DFT results

According to GGA-PBEsol, Cd2Sn2AsSb3 (C2) has an average volume per atom of 33 Å3/atom.
According to DFT-LDA, wolframite indium orthoniobate has an average volume per atom of 12 Å3/atom. When it is measured, the volume is 11.96 Å³/atom (diffraction).